Calculations on kalininite (zinc thiochromite) with optB88-vdW yield a magnetic moment of 0.9 μ_B/atom. In experiments on it, the saturation moment per atom is 0.8571 μB (single crystal, in a saturating field, 1.5 K, pulsed-field magnetisation).

Calculations on Mn₂BiCl (P3m1) (at 3 GPa) with DFT (PBE) yield a magnetic moment of 0.0 μ_B/atom.

With DFT (LDA), we obtain for Fe6TeSe5 (R3) (at 8 GPa) a magnetic moment of 0.0 μ_B/atom.

With mBJ, we obtain for Bi₂FeAlO₆ (R3) (+2% biaxial strain in the (0001) plane) (remark: not the ground state) a magnetic moment of 0.5 μ_B/atom.